First-principles data

Compound; Symmetry; Functional; Volume [Å³/atom]; expt.
C15 Al2Ca; Fd-3m; r2SCAN meta-GGA; 21.1; volume = 21.49 Å³/atom (diffraction)